Calculated properties

WMoRh2 (P4/mmm) by r²SCAN -> lattice parameter a 2.731 Å, c 7.806 Å, mass per unit volume 13.85 g/cm^3, average nearest-neighbor distance 2.731 Å
NaRhS$_{2}$ (R-3m, #166) by r²SCAN -> lattice parameter a 3.609 Å, c 18.77 Å, mass per unit volume 4.471 g/cm^3, average nearest-neighbor distance 2.512 Å
Ag$_{2}$ZnSiS$_{4}$ (Pc, #7), -3% uniaxial strain along [001] by HSE06 -> lattice parameter a 6.415 Å, b lattice parameter 6.675 Å, c 9.900 Å, mass per unit volume 4.333 g/cm^3, average nearest-neighbor distance 2.261 Å, shortest Ag–X distance (X in the first shell) 2.532 Å; vs expt.: unstrained Ag2ZnSiS4 (monoclinic, Pc): density 4.366 g/cm³ (calculated from X-ray cell)
LiRuF6 (R-3) by r²SCAN (remark: doubtful) -> lattice parameter a 5.027 Å, average Li-site bond length (6 nearest neighbors) 2.011 Å; vs expt.: a = 5.074, c = 13.524 Å (299 K, synchrotron powder XRD)